Calculated properties

compound & space group & system & experimental value & method & volume [Å³ per atom] \\
\hline
K2GeBr4 & C2/m & +1% biaxial strain in the (001) plane & - & DFT (PBEsol) & 31.4 \\
HfTiTa2Ge2 & P4mm & - & - & HISS & 17.5 \\
ZrCoSi & P4/nmm & - & - & HSE06 hybrid DFT & 14.7 \\
ScSb & P63/mmc & - & ScSb (Fm-3m): volume = 24.87 Å³/atom (diffraction) & TM & 30.8 \\
In3Ga2Sb5 & Cm & - & - & DFT (PBEsol) & 32.1 \\
BaLaH5 & C2/c & - & - & r2SCAN meta-GGA & 16.2 \\
Sr2AlO4 & I4/mmm & - & - & rMS-RPBEl & 13.4 \\
CaMn2Sn2 & I4/mmm & - & - & SCAN+rVV10 & 23.0 \\
LiVCoAl & F-43m & +1.2% biaxial strain in the (001) plane & - & HSE06 hybrid DFT & 11.7 \\
Ti2Ru & P-3m1 & - & - & DFT (PBEsol) & 14.7 \\
Mg4S2SeTe & Pm & - & - & DFT (PBEsol) & 25.8 \\
HfMo3Ga2C2 & P3m1 & - & - & DFT-LDA & 13.4 \\
Hf3Nb5Ru4 & I4/mmm & +2% uniaxial strain along [001] & - & HSE06 hybrid DFT & 17.3 \\
4H-Ag & P63/mmc & -2% biaxial strain in the (0001) plane & unstrained Ag (P63/mmc): volume = 18.04 Å³/atom (diffraction) & EAM (force field) & 16.7 \\
Cd2Zn3S3Te2 & R3m & - & - & Stillinger-Weber (force field) & 25.0 \\
CsLiSnF6 & P312 & - & - & DFT (PBEsol) & 18.3 \\